{"formula": "312 MAX phase C2GeTi3", "xc": "B3LYP", "volume [Å³/atom]": 12}
{"formula": "stibiocolumbite (NbO4Sb)", "xc": "PBEsol", "ΔHf [eV/atom]": -2.2}
{"formula": "CsCl-type cesium bromide", "sg": "Pm-3m, no. 221", "xc": "PBEsol, Reuss's bound at 300 K, on the crystal relaxed again in that", "bulk modulus [GPa]": 12, "experiment": "bulk modulus = 15.6 GPa (adiabatic)"}
{"formula": "monoclinic Cu6Sn5", "sg": "C2/c, no. 15", "xc": "PBE0", "elastic stiffness constant C33 [GPa]": 151, "elastic stiffness constant C44 [GPa]": 49.3, "elastic stiffness constant C66 [GPa]": 54.5}
{"formula": "cubic zinc chromite", "sg": "Fd-3m, no. 227", "xc": "PBE0", "elastic stiffness constant C33 [GPa]": 289, "elastic stiffness constant C44 [GPa]": 99.9, "elastic stiffness constant C66 [GPa]": 99.9}
{"formula": "pyrite-type manganese diselenide", "sg": "Pa-3, no. 205", "xc": "SCAN", "cell parameter a [Å]": 6.386, "experiment": "a = 6.43 Å (cubic)"}
{"formula": "KOs2O6", "sg": "Fd-3m", "xc": "MS2", "cell parameter a [Å]": 10.092, "experiment": "a = 10.099 Å (β-pyrochlore)"}
{"formula": "L21 Ni2SnTi", "xc": "r2SCAN+rVV10, corrected for spin-orbit coupling", "ΔHf [eV/atom]": -0.5, "experiment": "formation enthalpy = -187 kJ/mol (298 K, direct reaction calorimetry)"}
{"formula": "orthorhombic thallium tetrathiophosphate", "sg": "Pnma, no. 62", "xc": "HSE06", "volume [Å³/atom]": 29, "experiment": "volume = 26.53 Å³/atom (diffraction)"}
{"formula": "monoclinic GdH2NO5", "sg": "P21, no. 4", "case": "on the r2SCAN+rVV10 structure", "xc": "r2SCANh", "calculated E_gap [eV]": 5.2}
{"formula": "CsCl-type TlBr", "sg": "Pm-3m", "xc": "revTPSS", "cell parameter a [Å]": 3.960, "experiment": "a = 3.978 Å (cubic)"}
{"formula": "cubic potassium tetracyanozincate", "sg": "Fd-3m, no. 227", "xc": "rVV10", "ΔHf [eV/atom]": -0.2, "experiment": "formation enthalpy = -100 kJ/mol, or -0.09422 eV/atom (298 K)"}
{"formula": "cubic nickel chromite", "xc": "MS2", "bulk modulus [GPa]": 185, "experiment": "NiCr2O4 (I41/amd): bulk modulus = 183 GPa (powder, 300 K, synchrotron XRD in helium-loaded diamond-anvil cell)"}
{"formula": "Mg48Si34O85(OH)62", "sg": "Pm", "xc": "r2SCANh", "calculated smallest direct gap [eV]": 6.08}
{"formula": "perovskite O3TiY", "xc": "PBE+D3", "net magnetic moment μ [μB/atom]": 0.2, "experiment": "saturation moment per atom = 0.166 μB (single crystal)"}
{"formula": "PbAlO(BO3)", "sg": "Pnma", "xc": "optB88-vdW", "isotropic shear modulus [GPa]": 49.7, "Young's modulus of a randomly oriented polycrystal [GPa]": 125, "Poisson's ratio (polycrystalline average)": 0.256, "elastic stiffness constant C11 [GPa]": 86.7, "elastic stiffness constant C12 [GPa]": 36.0, "elastic stiffness constant C13 [GPa]": 88.0}
{"formula": "cadmium silicon phosphide chalcopyrite", "xc": "RPBE", "cell parameter a [Å]": 5.784, "cell length c [Å]": 10.640, "experiment": "a = 5.678 Å"}
{"formula": "hexagonal As2In2Sr", "sg": "P63/mmc, no. 194", "xc": "vdW-DF2", "isotropic shear modulus [GPa]": 23.2, "Young's modulus of a randomly oriented polycrystal [GPa]": 56.5, "Poisson's ratio (polycrystalline average)": 0.216, "elastic stiffness constant C11 [GPa]": 64.8, "elastic stiffness constant C12 [GPa]": 14.0, "elastic stiffness constant C13 [GPa]": 18.8}
{"formula": "CsCl-type HoRh", "xc": "LDA", "remark": "4f moments left out", "local spin moment on Rh [Bohr magnetons]": 0.00}
{"formula": "cubic CeIn3", "sg": "Pm-3m, no. 221", "xc": "PBEsol", "ΔHf [eV/atom]": -0.4, "experiment": "formation enthalpy = -47.88 kcal/mol (AuCu3 type, 298 K, DTA)"}
{"formula": "rock-salt strontium telluride", "sg": "Fm-3m, no. 225", "xc": "vdW-DF-cx", "elastic stiffness constant C33 [GPa]": 88.5, "elastic stiffness constant C44 [GPa]": 14.8, "elastic stiffness constant C66 [GPa]": 14.8}
{"formula": "BeAl6O10", "sg": "P21/c", "xc": "HSEsol", "cell parameter a [Å]": 8.866, "lattice constant b [Å]": 13.729, "cell length c [Å]": 9.492, "β [degrees]": 90.03}
{"formula": "AlC3Ta4 MAX phase", "xc": "rev-vdW-DF2", "isotropic shear modulus [GPa]": 154, "Young's modulus of a randomly oriented polycrystal [GPa]": 382, "Poisson's ratio (polycrystalline average)": 0.237, "elastic stiffness constant C11 [GPa]": 450, "elastic stiffness constant C12 [GPa]": 152, "elastic stiffness constant C13 [GPa]": 150, "experiment": "shear modulus = 132 GPa, Young's modulus = 324 GPa, Poisson's ratio = 0.23 (β)"}
{"formula": "helvite (Be3Mn4O12SSi3)", "xc": "r2SCAN+rVV10", "bulk modulus [GPa]": 125, "experiment": "bulk modulus = 111 GPa (helvite, single crystal, single-crystal compression)"}
{"formula": "trigonal EuP2Zn2", "sg": "P-3m1, no. 164", "xc": "HSEsol", "local spin moment on Eu [Bohr magnetons]": 6.87}
{"formula": "rhombohedral potassium metaborate", "sg": "R-3c, no. 167", "case": "on the r2SCAN structure", "xc": "diffusion Monte Carlo", "cohesive energy E_coh [eV/atom]": 5.65}
{"formula": "Li3N", "sg": "P6/mmm", "xc": "HSE06", "volume [Å³/atom]": 11, "experiment": "volume = 11.36 Å³/atom (diffraction)"}
{"formula": "monoclinic CdCuO6Se2", "sg": "P21/c, no. 14", "xc": "LAK", "local spin moment on Cu [Bohr magnetons]": 0.71}
{"formula": "calomel (mercurous chloride)", "xc": "r2SCAN0", "remark": "the highest polar mode's", "TO(Γ) frequency [cm^-1]": 245}
{"formula": "antifluorite diberyllium boride", "xc": "r2SCANh", "isotropic shear modulus [GPa]": 114, "Young's modulus of a randomly oriented polycrystal [GPa]": 272, "Poisson's ratio (polycrystalline average)": 0.197, "elastic stiffness constant C11 [GPa]": 261, "elastic stiffness constant C12 [GPa]": 94.0, "elastic stiffness constant C13 [GPa]": 94.0, "experiment": "shear modulus = 130 GPa (ceramic, contains BeO and BeB2 impurities, some porosity)"}
{"formula": "Zn2P2S6", "sg": "C2/m", "xc": "PBE", "ΔHf [eV/atom]": -0.4}
{"formula": "trigonal CaP2Zn2", "sg": "P-3m1, no. 164", "xc": "BLYP", "volume [Å³/atom]": 20, "experiment": "volume = 19.31 Å³/atom (diffraction)"}